{"formula": "Fe5MnO8", "sg": "F-43m", "xc": "GGA-PBE", "average volume per atom [A^3/atom]": 10.7}
{"formula": "In2GaAs3", "sg": "I-4m2", "xc": "MACE-MPA-0 (machine-learned potential)", "average volume per atom [A^3/atom]": 27.8}
{"formula": "LaH2Cl", "sg": "P6/mmm", "xc": "GGA-PBEsol", "average volume per atom [A^3/atom]": 20.2}
{"formula": "ordered In0.75Ga0.25N", "sg": "Pm", "xc": "GGA-PBEsol", "average volume per atom [A^3/atom]": 14.4}
{"formula": "NbSiC2", "sg": "P-4m2", "case": "Pm order with 67% unlike pairs", "xc": "PET-OMat-S (machine-learned potential)", "average volume per atom [A^3/atom]": 12.5}
{"formula": "PdNiGe2", "sg": "Pmn21", "case": "uniaxially strained by +2.4% along [010]", "xc": "GGA-PBEsol", "average volume per atom [A^3/atom]": 14.6}
{"formula": "Mn2AuAl", "sg": "P4/mmm", "xc": "LDA", "average volume per atom [A^3/atom]": 13.9}
{"formula": "Ba3Ti2SnO9", "sg": "Cmm2", "xc": "SevenNet-l3i5 (machine-learned potential)", "average volume per atom [A^3/atom]": 13.8}
{"formula": "ReMo3O12", "sg": "Pm", "xc": "rVV10", "average volume per atom [A^3/atom]": 12.7}
{"formula": "La4Se3S2O2", "sg": "Amm2", "case": "at 1 GPa", "xc": "GGA-PBE", "average volume per atom [A^3/atom]": 25.2}
{"formula": "CdCr2S4 thiospinel", "case": "opposite spins on successive (001) layers", "experiment": "CdCr2S4 (Fd-3m): volume 19.05 Å³/atom (diffraction)", "xc": "LDA", "average volume per atom [A^3/atom]": 18.0}
{"formula": "Ba2TiSnO6", "sg": "Amm2", "case": "uniaxially strained by +1.6% along [100]", "xc": "rigid-ion Morse (force field)", "remark": "doubtful", "average volume per atom [A^3/atom]": 13.5}